With r2SCAN+U, we obtain for Cs2NiCoO4 [I-4] a largest atomic moment of 2.70 μB, a magnetisation of 0.08 T and a lead of parallel spins over the best other order of -309 meV per magnetic atom.
With r2SCAN meta-GGA, we obtain for Sr₂BiAlO₆ [C2/m] a volume of 12.5 Å³/atom.
Calculations on CsBaSbP₆ [P2₁/m] (ISPIN = 1) with r2SCAN+rVV10 yield a volume of 31.6 Å³/atom.
Calculations on TmPt₂Si₂ [P4/nmm] with DFT (PBE) (remark: 4f moments left out) yield a net moment of 0.00 μB/atom.
Calculations on K₄ScCr₂F₁₂ [I4₁md] with r2SCAN meta-GGA yield a density of 3.13 g/cm³, an energy above competing phases of 45 meV/atom and a cohesive energy of 4.61 eV/atom.
Calculations on Cs3Mo6Se7 [Amm2] with r2SCAN meta-GGA yield a density of 4.86 g/cm³, an energy above competing phases of 81 meV/atom, a cohesive energy of 4.18 eV/atom and a states at Fermi level of 0.31 per eV per atom.
With HSE06 hybrid DFT, we obtain for BaAg₂GeS₄ [I4̄2m] a calculated band gap of 1.69 eV. Experiment gives BaAg2GeS4 (I-42m) an optical gap of 2.02 eV (at room temperature, by diffuse reflectance, on a polycrystalline sample).
With DFT (PBE), we obtain for delafossite PdRhO₂ a net moment of 0.00 μB/atom.